First-principles data

1. Ru3Ni (P-6m2), neutral Ni monovacancy (VNi), under +1% of biaxial strain in the (0001) plane, 36-atom cell: PBE mean radial shift ⟨Δr⟩ of the defect's first neighbours (negative if inward) -0.005 Å, maximum atomic displacement in the host lattice 0.023 Å
2. LiC (Immm), neutral Li vacancy, 32-atom cell: PBE mean radial shift ⟨Δr⟩ of the defect's first neighbours (negative if inward) 0.066 Å, maximum atomic displacement in the host lattice 0.243 Å
3. Hf3ZrS8 (C2/m), Br substituting for S (site 1 of 4), 12.5% Br: PBE+D3(BJ) lattice parameter a 24.26 Å, unit cell dimension b 3.592 Å, unit-cell parameter c 6.239 Å, average of the 3 shortest interatomic distances from the doping site 2.757 Å, change in average atomic volume 1.370 %
4. Nb4CP3 (P3m1), neutral Nb monovacancy (VNb) (site 7 of 8), 48-atom cell: r2SCAN mean radial shift ⟨Δr⟩ of the defect's first neighbours (negative if inward) -0.189 Å, maximum atomic displacement in the host lattice 0.225 Å
5. TaMoC2 (P-6m2): PBEsol DOS within ~0.4 eV of E_F 0.503 states/eV per atom
6. YSc2In2N5 (Imm2), (010) surface, 7.0 Å film: PBE calculated energy band gap 1.21 eV
7. SrAg2 (Imma), Hf incorporated on the Sr sublattice (HfSr), 1 in 8: optB88-vdW DOS within ~0.4 eV of E_F 0.519 states/eV per atom
8. TiP-type hafnium phosphide: r2SCAN lattice parameter a 3.665 Å, unit-cell parameter c 12.35 Å [experimental value: a = 3.65, c = 12.38 Å (TiAs type, 298 K)]
9. Ag3CuAu2In2 (Pmm2): PBEsol D_calc 11.95 g/cm3, mean nearest-neighbor separation 2.784 Å, lattice parameter a 2.991 Å, mean interatomic distance between gold and its 10 nearest neighbouring atoms 2.901 Å
10. rock-salt HfN (Fm-3m): SevenNet-l3i5 (machine-learned potential) volume per atom 11.7 Å³ per atom [experimental value: volume 11.53 Å³/atom (diffraction)]
11. Pb2ZrNbO6 (P4/m): MACE-MPA-0 (machine-learned potential) second-order elastic constant C44 39.35 GPa, highest Γ-point phonon frequency of the simulation cell 582.9 cm-1, ν_VRH 0.348, v_L (polycrystal) 5.128 km/s, transverse sound velocity v_t of the polycrystalline aggregate 2.474 km/s, Debye temperature (elastic) 341.5 K
12. ordered Ge0.625Si0.375 (Cm), B incorporated on the Si sublattice (BSi) (site 3 of 3), 1 in 12: LDA calculated largest gap near E_F 0.449 eV, calculated energy separation between the highest filled and lowest empty states 0.000 eV
13. HfPtSi (Pnma), neutral Pt monovacancy (VPt), 24-atom cell, from the pure elements: PET-MAD-S 1.6+D3(BJ) (machine-learned potential) formation energy 3.16 eV
14. Zr2IrAuSn2 (R3m), Ru incorporated on the Ir sublattice (RuIr), 1 in 4: optB88-vdW (remark: doubtful: it includes the strain energy of another functional's geometry) ΔE_sub 1.34 eV
15. ordered Mg0.5Zn0.5O (P3m1): PBE lattice parameter a 3.298 Å, unit-cell parameter c 20.87 Å
16. α-potassium hydrogen difluoride(100) surface (I4/mcm), 11.2 Å film: PET-MAD-S 1.6 (machine-learned potential) surface energy per unit area 0.29 J/m^2
17. SnSiGe2 (P3m1): LDA formation energy from the elements 0.09 eV per atom
18. diamond (carbon), B substitutional (BC), 1 in 32: WC (remark: doubtful) cell spin magnetic moment 0.136 μ_B, maximum atom-resolved spin moment 0.005 μ_B
19. ordered Ga0.5Al0.5P(110) surface (Pmc21), 10.0 Å film: PBEsol mean nearest-neighbor separation 2.316 Å, slab thickness between the outermost nuclei 8.212 Å, shortest interatomic distance 2.246 Å
20. LaCu2Si2 (I4/mmm): r2SCAN volume per atom 17.0 Å³ per atom
21. ScBiSb2Te6, neutral Te monovacancy (VTe) (site 4 of 6) in a sheet, 20-atom cell, from the pure elements: PET-OMat-S (machine-learned potential) formation energy 1.98 eV
22. Ba3Al2Si2, film with its surfaces parallel to the (010) planes, about 10 Å thick: r2SCAN electron work function 2.78 eV
23. La2CdSi (Amm2): PBE lattice parameter a 4.369 Å, unit cell dimension b 4.527 Å, unit-cell parameter c 11.69 Å, D_calc 6.010 g/cm3, mean nearest-neighbor separation 2.992 Å, shortest interatomic distance 2.768 Å
24. Mg3Zn2CdO6 (Pm): MACE-MPA-0 (machine-learned potential) bulk modulus K 108 GPa